Within r2SCANh, Si₃Se (Cmcm, #63) is found to have a ΔHf of -0.15 eV per atom.

Within r2SCAN meta-GGA, VFeCo₄Ga₂ (I4₁/amd, #141) is found to have a ΔHf of -0.28 eV per atom.

Cs₄PbGe₃ (P4̄3n, #218) was studied in r2SCAN meta-GGA, where its ΔHf equals -0.34 eV per atom.

Li3Zr3Se4S2 (Fddd) was studied in r2SCAN meta-GGA, where its ΔHf equals -1.57 eV per atom.

W3MoB4Se11S (P-3m1) was studied in r2SCAN+rVV10, where its ΔHf equals -0.49 eV per atom.

Within r2SCAN meta-GGA, InGeSbTe₄ (Pnma, #62) is found to have a ΔHf of -0.18 eV per atom.

Sc3TaN4 (Cmmm) was studied in r2SCAN meta-GGA, where its ΔHf equals -2.00 eV per atom.

Within r2SCAN meta-GGA, Cs2Cd2Te3 (C2/c) is found to have a ΔHf of -0.93 eV per atom.

ordered NiIn₀.₅Ga₀.₅ (P6₃/mmc, #194) was studied in r2SCAN meta-GGA, where its ΔHf equals -0.29 eV per atom.

CsZnVO₄·H₂O (P1, #1) was studied in r2SCAN meta-GGA, where its ΔHf equals -1.92 eV per atom.

MoAlB MAB phase (Cmcm, #63) was studied in r2SCAN meta-GGA, where its ΔHf equals -0.48 eV per atom. Experimentally, MoAlB (Cmcm) has a formation enthalpy of -132 kJ/mol (layered orthorhombic MoAlB, ceramic, 298 K, thermal analysis and calorimetry with literature data for MoB and Al).

K₂AuBi (Cmcm, #63) was studied in r2SCAN+rVV10, where its ΔHf equals -0.49 eV per atom.

ZnPbP₈ (P4/nmm, #129) was studied in r2SCAN meta-GGA, where its ΔHf equals -0.11 eV per atom.

Li₃Se₄ (P1, #1) was studied in r2SCAN+rVV10, where its ΔHf equals -0.83 eV per atom.

Within r2SCAN meta-GGA, Ba₂Pd (P4₂/mnm, #136) is found to have a ΔHf of -0.45 eV per atom.

Within r2SCAN meta-GGA, SrZn₂F₆ (P3̄1m, #162) is found to have a ΔHf of -3.13 eV per atom.

Ba₂TiNb₄O₉ (P4/mmm, #123) was studied in r2SCAN meta-GGA, where its ΔHf equals -2.89 eV per atom.

Within r2SCAN meta-GGA, VMo2C2 (R-3m) is found to have a ΔHf of -0.25 eV per atom.

Sc₂Ti₂WIn (P4/mmm, #123) was studied in DFT (PBEsol), where its ΔHf equals -0.14 eV per atom.

La3Ni2TaO9 (P21/c) was studied in r2SCAN+U, where its ΔHf equals -3.07 eV per atom.

As2Se2S (P21/c) was studied in r2SCAN+rVV10, where its ΔHf equals -0.14 eV per atom.

Within r2SCAN meta-GGA, Zr3Nb2Ge3 (P63/mcm) is found to have a ΔHf of -0.81 eV per atom.

Within HSE06 hybrid DFT, ZnHfN₂ (P3m1, #156) is found to have a ΔHf of -1.06 eV per atom.

Within r2SCAN meta-GGA, SmAcBe₂O₅ (Cc, #9) is found to have a ΔHf of -3.33 eV per atom.

Na2BaO (I4/mmm) was studied in r2SCAN meta-GGA, where its ΔHf equals -1.35 eV per atom.

Within r2SCAN+rVV10, Y₃BiMgSe₃ (Pm3̄m, #221) is found to have a ΔHf of -1.55 eV per atom.

ZnSc₈Ti₉N₁₈ (C2/m, #12) was studied in r2SCAN meta-GGA, where its ΔHf equals -1.93 eV per atom.

Within HSE06 hybrid DFT, Th₃As₄ (P4/nmm, #129) is found to have a ΔHf of -1.44 eV per atom.

DyPtAl (Pnma) was studied in r2SCAN meta-GGA, where its ΔHf equals -1.26 eV per atom.

Ba₈AgP₅ (P1, #1) was studied in r2SCAN+rVV10, where its ΔHf equals -1.16 eV per atom.

Within r2SCAN meta-GGA, HfTaN (P4/nmm, #129) is found to have a ΔHf of -1.23 eV per atom.

In₂Sn₂Bi (Cmcm, #63) was studied in r2SCAN meta-GGA, where its ΔHf equals 0.12 eV per atom.